* AlBP2 (space group R3m): GW (G0W0 from PBE) calculated smallest direct gap 2.317 eV
* BN (space group F-43m): GLLB-SC calculated smallest direct gap 11.36 eV [experiment: BN (hexagonal (h-BN), P63/mmc): smallest direct gap = 6.45 eV (film, doped, 300 K, photocurrent excitation spectroscopy)]
* antifluorite Li2S: DFT (PBEsol) calculated smallest direct gap 4.224 eV
* AlPSe4 (space group I-4): vdW-DF-C09 calculated smallest direct gap 1.485 eV